Bi2CoAlO6 (Pmm2) was studied in PBE0 (remark: not the ground state), where its computed widest gap in the density of states around E_F equals 2.957 eV, its computed energy separation between the highest filled and lowest empty states equals 2.957 eV and its maximum atom-resolved spin moment equals 3.057 μB.
A neutral Si vacancy (V_Si) (site 4 of 6) in ordered Zr0.25Ti0.75Si2 (Cm, monoclinic) (24-site supercell) was studied in WC, where its DOS within ~0.4 eV of E_F equals 0.337 states/eV per atom.
In the lab, LiBeAs (P4/nmm) shows a volume of 14.57 Å³/atom (diffraction). Within PBEsol, LiBeAs (P4/nmm) is found to have a V/N of 14 Å3/atom.
Within PBEsol, the (001) surface of LiSbS2 (C2/c) (5.5 Å film) is found to have an electron affinity of 4.1 eV.
Within r2SCAN, the SrCl2(100) surface (Pnnm, orthorhombic) (9.9 Å thin film) is found to have an IP of 7.8 eV.
Within rSCAN, a neutral Sn antisite on the Pd site (Sn_Pd) (next to 3 Ag, 3 Pd and 5 Sn) in Pd2AgSn2 (P3m1, trigonal) (30-atom supercell, elemental reference states) (remark: doubtful: it includes the strain energy of another functional's geometry) is found to have an E_f of 2.9 eV.
NbW2S6 (Cm, monoclinic) was studied in LDA, where its computed bandgap energy equals 0.0 eV.
Within PBEsol, BaPbTi2O6 (R3m) is found to have a highest Γ-point phonon frequency of the simulation cell of 781.8 cm⁻¹.
In experiments on WN (phase not stated), the work function is 5 eV (capacitor top electrode material). the WN(10-10) surface (P63mc, hexagonal) (10.0 Å thin film) was studied in PBE, where its work function φ equals 4.8 eV.
Within SCAN, the KSn2AsBr2(11-20) surface (P-6m2, hexagonal) (4.2 Å thin film) is found to have a computed bandgap energy of 1.4 eV.
Within r2SCAN, Al incorporated on the Ge sublattice (Al_Ge) (site 2 of 5) in ordered Ge0.625Si0.375 (P3m1, trigonal) (1-in-20 replacement) is found to have a substitution energy of 0.4 eV.
Within PET-MAD-S 1.6 (machine-learned potential), the AgInTe2(11-20) surface (R3m, rhombohedral) (4.7 Å thin film) is found to have a surface energy of 0.2 J/m2.